DFT results

At the revPBE level, Ta2VMoC2 [P3m1] shows a N(E) within ~0.2 eV of EF of 0.432 states/eV per atom.
At the LDA (VWN) level, gamma-CuTi-type ZrAg (+3.6% [110] uniaxial strain) shows a N(E) within ~0.2 eV of EF of 0.576 states/eV per atom and a Fermi-surface average of vF of 4.599 10⁵ m/s.
According to PBEsol, W2Nb [P-3m1] has a N(E) within ~0.2 eV of EF of 0.442 states/eV per atom, a Fermi-surface average of vF of 8.053 10⁵ m/s, a Drude ħω_p (rms average over x, y and z) of 7.794 eV, a free-carrier plasma energy in the ab plane of 7.824 eV, an intraband plasma energy for polarisation parallel to the c axis of 7.732 eV and a bulk resistivity × MFP, directional mean of 7.869 10⁻¹⁶ Ω m².
According to LAK, TaTiC2 [R-3m] has a N(E) within ~0.2 eV of EF of 0.267 states/eV per atom and a Fermi-surface average of vF of 7.503 10⁵ m/s.
According to PBEsol, TiFe [Pm-3m] (in the TiRe lattice) has a N(E) within ~0.2 eV of EF of 0.401 states/eV per atom, a Fermi-surface average of vF of 2.876 10⁵ m/s, a Hill shear modulus of 63.57 GPa, a Hill-averaged Young's modulus of 156.1 GPa, a second-order elastic constant C11 of 238.6 GPa and a second-order elastic constant C12 of 24.07 GPa. Measurements on unstrained TiFe (B2 (CsCl type), Pm-3m) find a C11 of 310 GPa (ultrasonic resonance and velocity) and a C12 of 86 GPa (ultrasonic resonance and velocity).
According to WC, PbHg2 [P6/mmm] has a N(E) within ~0.2 eV of EF of 0.344 states/eV per atom and a Fermi-surface average of vF of 10.89 10⁵ m/s.
At the PBEsol level, H-phase Ti2CS ((0001) in-plane biaxial strain of -2%) shows a N(E) within ~0.2 eV of EF of 0.209 states/eV per atom, an energy difference ΔE with respect to the unstrained lattice of 12.31 meV/atom and an average in-plane stress (σxx + σyy)/2 (tensile > 0) of -8.452 GPa.
According to PBEsol, TiAl [P-3m1] has a N(E) within ~0.2 eV of EF of 0.757 states/eV per atom, a Fermi-surface average of vF of 3.692 10⁵ m/s, a Hill shear modulus of 62.95 GPa, a Hill-averaged Young's modulus of 158.2 GPa, a second-order elastic constant C11 of 172.5 GPa and a second-order elastic constant C12 of 75.59 GPa. In experiments on TiAl (P4/mmm), the shear modulus is 61.6 GPa (single crystal, unrelaxed, resolved on {111}<11-2> slip system, from measured elastic constants) and the Young's modulus is 176 GPa (polycrystal, 298 K, stoichiometric binary).
According to PBE, InPd [Pm-3m] has a N(E) within ~0.2 eV of EF of 0.345 states/eV per atom and a Fermi-surface average of vF of 10.53 10⁵ m/s.
At the PBEsol level, AlB2-type TiB2 [P6/mmm] shows a N(E) within ~0.2 eV of EF of 0.122 states/eV per atom, a Hill shear modulus of 271.1 GPa, a Hill-averaged Young's modulus of 606.7 GPa, a second-order elastic constant C11 of 678.7 GPa, a second-order elastic constant C12 of 70.16 GPa and a second-order elastic constant C13 of 109.0 GPa. As measured, it has a shear modulus of 259 GPa (hexagonal, average shear modulus), a Young's modulus of 550 GPa (ceramic, sintered), a C11 of 660 GPa (single crystal, dynamic resonance), a C12 of 48 GPa (single crystal, dynamic resonance) and a C13 of 95.25 GPa (single crystal, 300 K).
At the PBEsol+SOC level, AlB2-type ZrB2 (5 GPa) shows a N(E) within ~0.2 eV of EF of 0.097 states/eV per atom.
According to LDA, TaAl2 [I4/mmm] has a N(E) within ~0.2 eV of EF of 0.636 states/eV per atom and a Fermi-surface average of vF of 5.476 10⁵ m/s.
According to PBEsol, rock salt ZrN (5 GPa) has a N(E) within ~0.2 eV of EF of 0.317 states/eV per atom, a Fermi-surface average of vF of 10.58 10⁵ m/s, a Hill shear modulus of 164.9 GPa, a Hill-averaged Young's modulus of 416.3 GPa, a second-order elastic constant C11 of 632.7 GPa and a second-order elastic constant C12 of 121.0 GPa. As measured, ZrN (Fm-3m) at ambient pressure has a C11 of 471 GPa (295 K, neutron scattering). As measured, ZrN (fcc, Fm-3m) at ambient pressure has a Young's modulus of 510 GPa. As measured, ZrN (rock salt, Fm-3m) at ambient pressure has a shear modulus of 153 GPa (average shear modulus) and a C12 of 88 GPa.
According to revPBE, Pt3In [Pm-3m] (in the Ag3In lattice) has a N(E) within ~0.2 eV of EF of 0.975 states/eV per atom and a Fermi-surface average of vF of 3.167 10⁵ m/s.
At the r2SCAN level, CaF2-type PtGa2 shows a N(E) within ~0.2 eV of EF of 0.355 states/eV per atom, a Fermi-surface average of vF of 11.34 10⁵ m/s, a Drude ħω_p (rms average over x, y and z) of 8.477 eV and a bulk resistivity × MFP, directional mean of 8.115 10⁻¹⁶ Ω m².
According to PBEsol, body-centered tetragonal In ((110) in-plane biaxial strain of +1.5%) has a N(E) within ~0.2 eV of EF of 0.424 states/eV per atom, a Fermi-surface average of vF of 15.48 10⁵ m/s, a Drude ħω_p (rms average over x, y and z) of 10.56 eV, a bulk resistivity × MFP, directional mean of 7.221 10⁻¹⁶ Ω m² and an average in-plane stress (σxx + σyy)/2 (tensile > 0) of -0.142 GPa. Experimentally, unstrained In (I4/mmm) has a plasma energy of 10.9 eV (unrestricted Drude plus two-Lorentz fit).
At the PW91 level, Pt [Fm-3m] (1.5 GPa) shows a N(E) within ~0.2 eV of EF of 1.796 states/eV per atom, a Fermi-surface average of vF of 4.295 10⁵ m/s, a Drude ħω_p (rms average over x, y and z) of 8.861 eV and a bulk resistivity × MFP, directional mean of 3.487 10⁻¹⁶ Ω m². Measurements on Pt (Fm-3m) at ambient pressure find a plasma energy of 5.15 eV (Drude fit by eye to infrared optical constants).
According to PBE, ZrW3N4 [Pm-3m] (remark: doubtful) has a N(E) within ~0.2 eV of EF of 0.549 states/eV per atom.
At the PBE level, rock salt TiC [Fm-3m] shows a N(E) within ~0.2 eV of EF of 0.150 states/eV per atom, a Fermi-surface average of vF of 5.708 10⁵ m/s, a Hill shear modulus of 180.9 GPa, a Hill-averaged Young's modulus of 438.6 GPa, a second-order elastic constant C11 of 519.9 GPa and a second-order elastic constant C12 of 121.2 GPa. Experiment gives it a shear modulus of 182 GPa (cubic, polycrystal, 293 K), a Young's modulus of 460 GPa (cubic, ceramic, approximate), a C11 of 500 GPa (NaCl structure) and a C12 of 113 GPa.
At the PBE level, VTaC2 [P-6m2] shows a N(E) within ~0.2 eV of EF of 0.584 states/eV per atom and a Fermi-surface average of vF of 4.341 10⁵ m/s.
At the r2SCAN level, TiTaAg2 [P-6m2] (remark: doubtful: the average over energy may be far from the value at the Fermi level itself, and can even change the other way) shows a N(E) within ~0.2 eV of EF of 0.950 states/eV per atom.
At the PW91 level, Hf2TiC2N [P-3m1] shows a N(E) within ~0.2 eV of EF of 0.184 states/eV per atom.
At the LDA level, BaSi [Cmcm] shows a N(E) within ~0.2 eV of EF of 0.357 states/eV per atom and a Fermi-surface average of vF of 3.348 10⁵ m/s.
According to RPBE, hcp Mg has a N(E) within ~0.2 eV of EF of 0.411 states/eV per atom, a Fermi-surface average of vF of 10.03 10⁵ m/s, a Drude ħω_p (rms average over x, y and z) of 7.577 eV, a free-carrier plasma energy in the ab plane of 7.365 eV, an intraband plasma energy for polarisation parallel to the c axis of 7.983 eV and a bulk resistivity × MFP, directional mean of 9.881 10⁻¹⁶ Ω m².
According to AM05, Zr2Ag [I4/mmm] (+0.75% biaxial strain in the (001) plane) has a N(E) within ~0.2 eV of EF of 0.592 states/eV per atom, a Fermi-surface average of vF of 4.174 10⁵ m/s, an energy difference ΔE with respect to the unstrained lattice of 0.434 meV/atom and an average in-plane stress (σxx + σyy)/2 (tensile > 0) of 0.600 GPa.
According to r2SCAN, CoCuIn2 [Fm-3m] has a N(E) within ~0.2 eV of EF of 0.560 states/eV per atom, a Fermi-surface average of vF of 5.711 10⁵ m/s, a Drude ħω_p (rms average over x, y and z) of 5.826 eV and a bulk resistivity × MFP, directional mean of 8.866 10⁻¹⁶ Ω m².
At the PBE level, HfZrN2 [P-6m2] shows a N(E) within ~0.2 eV of EF of 0.271 states/eV per atom.
According to PBE, TaNbN2 [P-6m2] has a N(E) within ~0.2 eV of EF of 0.068 states/eV per atom.
At the rSCAN level, body-centered cubic Li shows a N(E) within ~0.2 eV of EF of 0.445 states/eV per atom and a Fermi-surface average of vF of 9.195 10⁵ m/s.
At the r2SCAN level, Cu2Al3 [P-3m1] shows a N(E) within ~0.2 eV of EF of 0.214 states/eV per atom, a Drude ħω_p (rms average over x, y and z) of 6.188 eV, a free-carrier plasma energy in the ab plane of 6.380 eV, an intraband plasma energy for polarisation parallel to the c axis of 5.787 eV, a bulk resistivity × MFP, directional mean of 13.97 10⁻¹⁶ Ω m² and an in-plane ρ0 × λ (⊥ c) of 13.35 10⁻¹⁶ Ω m².
At the WC level, TiSe2 [I41/amd] (remark: doubtful) shows a N(E) within ~0.2 eV of EF of 0.448 states/eV per atom.
At the PBE+D4 level, fluorite-type AuGa2 shows a N(E) within ~0.2 eV of EF of 0.310 states/eV per atom and a Fermi-surface average of vF of 11.11 10⁵ m/s.